Computed values

beta-tungsten disilicide | AM05 | volume per atom 13.2 Å³ per atom [experimental value: WSi2 (I4/mmm): volume 13.48 Å³/atom (diffraction)]
D019 Zr3Al | PET-OMAD-S (machine-learned potential) | volume per atom 20.4 Å³ per atom [experimental value: Zr3Al (Pm-3m): volume 21.18 Å³/atom (diffraction)]
B2NP [R3m, no. 160], +1.5% (0001) biaxial strain | GFN1-xTB (tight binding) | volume per atom 9.1 Å³ per atom
ordered In0.2Al0.8N [R-3m, no. 166], at a pressure of 12 GPa | GGA-PBEsol | volume per atom 8.7 Å³ per atom